Calculated properties

Calculations on TiPtP2Cl2 (P2/m) with DFT (PBE) yield a formation energy of -0.36 eV atom⁻¹.
With PBE+U, we obtain for monoclinic Rb2LiFe3F12 (C2/m) a volume per atom of 15.8 A^3/atom.
Calculations on monoclinic InCu7O4 (C2/m) (biaxially strained by +2.25% in the (001) plane) with DFT (PBE) yield an E(ε) − E(0) of 1.317 meV per atom and a mean in-plane stress (negative in compression) of 0.805 GPa.
With AM05, we obtain for B2 CoFe a net magnetization of 2.26 μ_B/atom. Measurements on it find a saturation moment per atom of 2.4 μB (nearly complete atomic order).
Calculations on monoclinic ordered Sn0.25Si0.25Ge0.5O2 (C2/c) with DFT (r2SCAN) yield a formation energy of -2.07 eV atom⁻¹.
Calculations on monoclinic Si2GeN4 (P21/m) (+2% uniaxial deformation along [010]) with GFN1-xTB (tight binding) yield an electron effective mass of 0.98 m_e.
With DFT (PBE), we obtain for hexagonal Ir11Ni (P-6m2) (+1.2% uniaxial deformation along [1-100]) a mean transverse normal strain of -0.305 %.
Calculations on TaWS2Se2 (P3m1) (+0.5% biaxial strain in the (0001) plane) with r²SCAN+D3(BJ) yield a volume per atom of 20.2 A^3/atom.
With DFT (LDA), we obtain for trigonal GeBiSb3Se7 (P3m1) a formation energy of -0.28 eV atom⁻¹.
Calculations on wurtzite SiC (biaxially strained by -0.5% in the (0001) plane) with DFT (LDA) yield a volume per atom of 10.0 A^3/atom. In experiments on unstrained SiC (P63mc), the volume is 10.34 Å³/atom (diffraction).
Calculations on hexagonal Y2GaP3 (P-6m2) (lattice parameters set to Sc2GaP3 values) with DFT (PBEsol) yield a DOS within ~0.2 eV of E_F of 0.475 states/eV per atom.
With DFT (PBEsol), we obtain for tetragonal Cd2HgTe3 (I-4m2) a lowest q = 0 optical phonon frequency ν_opt (minus sign if imaginary) of 25.84 1/cm.
Calculations on tetragonal ordered Hf0.5Zr0.5O2 (P-4m2) with WC yield a computed energy gap of 4.22 eV.
Calculations on monoclinic Pt3TeSe5 (Cm) (biaxially strained by -0.8% in the (010) plane) with optB88-vdW yield a DOS within ~0.2 eV of E_F of 0.260 states/eV per atom.
With DFT (PBEsol), we obtain for hexagonal ZnS an elastic constant C33 of 149.2 GPa and an elastic constant C44 of 28.24 GPa. Experiment gives it a C33 of 140 GPa (single crystal, ultrasonic) and a C44 of 28.6 GPa.
With DFT (PBE), we obtain for orthorhombic ordered Sn0.25Si0.75O2 (Immm) a longest O bond length in the first coordination shell of 2.008 Å.
With rev-vdW-DF2, we obtain for monoclinic ordered MoS0.25Se1.75 (Pm) a computed smallest valence-to-conduction band gap at the same k-point of 1.095 eV.
Calculations on tetragonal TaVO5 (I4mm) (pressure: 16 GPa) with DFT (PBEsol) yield a lattice parameter a of 5.059 Å, a c lattice constant of 8.231 Å, a crystal density of 4.916 g/cm³, a mean nearest-neighbour distance of 1.739 Å, a minimum first-shell coordination distance d_min of Ta of 1.803 Å and a longest Ta bond length in the first coordination shell of 1.879 Å.
Calculations on rhombohedral ordered In0.5Ga0.5O (R3m) with MACE-MPA-0+D3(BJ) (machine-learned potential) yield a volume per atom of 16.1 A^3/atom.
With rSCAN, we obtain for monoclinic CaBrCl (P2/m) (biaxially strained by -1.2% in the (001) plane) an electron effective mass of 0.68 m_e.
Calculations on trigonal CuZn5O6 (P31m) with DFT (PBE) yield a formation energy of -1.23 eV atom⁻¹.
Calculations on α-Ta5Si3 (biaxially strained by -1.6% in the (001) plane) with DFT (PBEsol) yield a DOS within ~0.4 eV of E_F of 0.375 states/eV per atom, an E(ε) − E(0) of 11.27 meV per atom and a mean in-plane stress (negative in compression) of -7.315 GPa.
Calculations on Ti5CN4 (C2/m) (-3% biaxial strain in the (001) plane, other dimensions held) with DFT (PBEsol) yield a mean nearest-neighbour distance of 2.051 Å, a minimum first-shell coordination distance d_min of Ti of 2.049 Å and a longest Ti bond length in the first coordination shell of 2.124 Å.
Calculations on CuAu-type CuInS2 (pressure: 2 GPa) with DFT (PBEsol) yield a lattice parameter a of 3.875 Å, a c lattice constant of 5.402 Å, a crystal density of 4.964 g/cm³, a mean nearest-neighbour distance of 2.316 Å and an average distance from the S site to its 4 nearest neighbors of 2.366 Å. In experiments on CuInS2 (roquesite, chalcopyrite type, I-42d) at ambient pressure, the density is 4.74 g/cm³ (from X-ray cell). In experiments on CuInS2 (P-4m2) at ambient pressure, a = 3.932, c = 5.498 Å (single crystal, single-crystal X-ray diffraction).
With vdW-DF-cx, we obtain for monoclinic ordered Hf0.5Zr0.5N (C2/m) a DOS within ~0.2 eV of E_F of 0.257 states/eV per atom.
With DFT (PBE), we obtain for rhombohedral ordered Mg0.5Zn0.5Se (R-3m) (remark: doubtful) a hole eff. mass (directional harmonic avg.) of 0.568 m_e.
With MACE-MPA-0 (machine-learned potential), we obtain for tetragonal HfWSe8 (P422) a B_0 of 43 GPa.
Calculations on tetragonal TiTaNb2N4 (P4/mmm) with WC (remark: doubtful: it includes the strain energy of another functional's geometry) yield a formation energy of -1.34 eV atom⁻¹.
Calculations on Zr2GeO6 (P-3m1) with DFT (PBEsol) yield a computed energy gap of 2.12 eV.
With LDA (VWN), we obtain for trigonal Pt4CoAl3 (P3m1) a net magnetization of 0.12 μ_B/atom.
Calculations on K2PbCuI6 (Fm-3m) with SevenNet-0 (machine-learned potential) yield a formation energy of -0.89 eV atom⁻¹.
With WC, we obtain for tetragonal Mn2Sb (P4/nmm) (NM calculation) (remark: doubtful: it includes the strain energy of another functional's geometry) a ΔE vs. FM start of -9.67 meV per Mn atom.